crystal  space group  case  theory  result  measured
MnCo2Ge  Fm-3m  +2% biaxial strain in the (111) plane  DFT-PBEsol  lattice parameter a 5.708 angstrom; density 8.772 g/cm³; average nearest-neighbor distance 2.418 angstrom; shortest center-to-vertex distance in the Co coordination polyhedron 2.415 angstrom; distance from cobalt to the furthest atom in its first coordination sphere 2.490 angstrom; out-of-plane strain ε$_⊥$ for the (111) orientation -1.124 %  unstrained MnCo2Ge (Fm-3m): a = 5.76 Å (polycrystal, 295 K, X-ray diffraction)
Y$_3$TiN  Pm$\bar{3}$m, cubic  -  SevenNet-l3i5 (machine-learned potential)  mean atomic volume 22.6 Å^3/atom  -
Si$_3$GeC$_6$  Cm, monoclinic  +2.4% uniaxial strain parallel to [100]  SevenNet-0 (machine-learned potential)  mean atomic volume 9.8 Å^3/atom  -
HgMg$_5$Se$_4$Te$_2$  P3m1, trigonal  -  DFT-HSE06  mean atomic volume 29.1 Å^3/atom  -
MoSi$_2$  Pnma, orthorhombic  -  MS0  mean density of states in a window of roughly ±0.4 eV centred on E$_F$ 0.092 states/eV per atom  -
CdAl$_2$SnO$_6$  P$\bar{3}$m1, trigonal  biaxially strained by +2% in the (0001) plane, cell otherwise fixed  DFT-HSE06  theoretical E$_g$^dir 0.254 eV  -
Ag$_5$Cu$_3$  I4mm, tetragonal  -2% uniaxial strain parallel to [100]  DFT (LDA)  mean density of states in a window of roughly ±0.2 eV centred on E$_F$ 0.253 states/eV per atom  -
C14H6Br2O2  P-1  -  HSE06+D3(BJ)  theoretical E$_g$^dir 2.223 eV  -